Calculated properties

## Ti2Pd2Au2InAl (P-4m2)
DFT-r2SCAN results
volume: 16.4 Å^3/atom

## SrInN (P4/nmm)
DFT-r2SCAN results
volume: 20.8 Å^3/atom

## A15 V3Al
DFT-HSE06 results
volume: 13.5 Å^3/atom

## Hf2Zr3N4 (P-3m1)
DFT-r2SCAN results
volume: 13.2 Å^3/atom

## NaLiO2 (P-6m2)
r2SCAN+D3(BJ)-ATM results
volume: 10.7 Å^3/atom

## NbCo2B2 (Fmmm)
DFT-r2SCAN results
volume: 9.5 Å^3/atom

## SnGeSi2O8 (C2/m)
DFT-r2SCAN results
volume: 9.2 Å^3/atom

## BeZn3Se3Te (R3m)
PET-MAD-S 1.6 (machine-learned potential) results
volume: 22.8 Å^3/atom

## PdPtNi8 (P4/m)
PET-OMat-S (machine-learned potential) results
volume: 11.8 Å^3/atom

## NaLaTe2 (R-3m)
SCAN+rVV10 results
volume: 34.2 Å^3/atom

## RbCu4S3 (P4/mmm)
PET-OMAD-S (machine-learned potential) results
volume: 17.3 Å^3/atom

## HgCN2 (R-3m)
vdW-DF2 results
volume: 15.7 Å^3/atom
experiment: HgCN2 (P21/c): volume = 15.25 Å³/atom (diffraction)

## In4N3As (P3m1)
r2SCAN+SOC results
volume: 18.2 Å^3/atom

## TiCu3S4 (P-43m)
MACE-MPA-0 (machine-learned potential) results
volume: 20.6 Å^3/atom

## CuC2N3 (Cmcm)
r2SCAN+D3(BJ) results
volume: 12.8 Å^3/atom

## TaNb2AsSb2 (Imm2)
DFT-PBEsol results
volume: 19.6 Å^3/atom

## Mn3ZnC (Pm-3m), ε_biax = +1.2% in the (110) plane
DFT-PBEsol results
volume: 11.0 Å^3/atom

## PbSi4C2Ge3 (Imm2)
HISS results
volume: 17.7 Å^3/atom

## W4V2CN5 (P3m1)
PET-OMAD-S (machine-learned potential) results
volume: 9.5 Å^3/atom

## CoSn2 (Fm-3m), ε_biax = -1% in the (001) plane
SCAN+rVV10 results
volume: 18.7 Å^3/atom
experiment: unstrained CoSn2 (I4/mcm): volume = 18.42 Å³/atom (diffraction)

## RuIr5 (Cmmm)
DFT (LDA) results
volume: 13.6 Å^3/atom

## NaSr2LaSe4 (P2/m)
PET-OMAD-S (machine-learned potential) results
volume: 28.8 Å^3/atom

## Sr3CuAg2As3 (R32)
HSE12s results
volume: 24.7 Å^3/atom

## α-Sr2VO4 (I4/mmm)
rMS-RPBEl results
volume: 13.6 Å^3/atom
experiment: volume = 13.22 Å³/atom (diffraction)